## TlNbO₄ (thallium niobium oxide) (C2/c, no. 15)
r2SCAN meta-GGA results
mass density: 8.04 g cm⁻³
decomposition energy ΔE_d (compound minus competing phases): 50 meV atom⁻¹
energy of cohesion: 5.30 eV/atom

## sylvanite AgAuTe₄
r2SCAN+rVV10 results
cell volume per atom: 28.4 Å3/atom
experimental value: volume = 27.81 Å³/atom (diffraction)

## nickel stannate (NiSnO₃) (R-3, no. 148)
r2SCAN meta-GGA results
cell volume per atom: 11.1 Å3/atom

## MgNi (P4/mmm)
r2SCAN meta-GGA results
magnetic moment: 0.00 μB per atom

## LuCo2InO6 (Pmn21), no spin
r2SCAN meta-GGA results
ΔH_f: -2.04 eV/atom

## NbIBr₃ (P-1, no. 2)
r2SCAN meta-GGA results
cell volume per atom: 33.2 Å3/atom

## intermetallic Gd₂Co₂Ru₃Ga₉ (I4/mmm, no. 139)
r2SCAN meta-GGA results
cell volume per atom: 15.5 Å3/atom

## MgCdSe2 (Pmc21)
HSE06 hybrid DFT results
calculated minimum direct band gap: 2.57 eV

## ZrNbSi (zirconium niobium silicide) (Pnma, no. 62)
r2SCAN meta-GGA results
magnetic moment: 0.00 μB per atom

## AlPS (P213)
DFT (PBE) results
ΔH_f: -0.59 eV/atom

## TiReF8 (Cmmm)
r2SCAN meta-GGA results
magnetic moment: 0.00 μB per atom

## Cr₄B₉ (chromium boride) (R3m, no. 160)
DFT (PBE) results
magnetic moment: 0.00 μB per atom

## intermetallic CaYNi₄ (F-43m, no. 216), element: H
r2SCAN meta-GGA results
mean binding energy of hydrogen atoms occupying interstitial voids: 0.47 eV/atom
volume expansion upon H insertion: 27.8 %
hydrogen uptake in atoms per formula unit: 6
decomposition energy after filling with hydrogen (negative if stable): 97 meV atom⁻¹
volume expansion per absorbed hydrogen atom: 4.2 Å³

## MoTc4N3 (P-6m2)
r2SCAN meta-GGA results
magnetic moment: 0.00 μB per atom

## ordered Sr₀.₅Ca₀.₅CrO₂ (P4/mmm, no. 123)
r2SCAN+rVV10 results
B_0: 131 GPa

## Ag₂HfCl₄F₂ (Fmmm, no. 69)
r2SCAN meta-GGA results
mass density: 4.11 g cm⁻³
decomposition energy ΔE_d (compound minus competing phases): 96 meV atom⁻¹
energy of cohesion: 4.03 eV/atom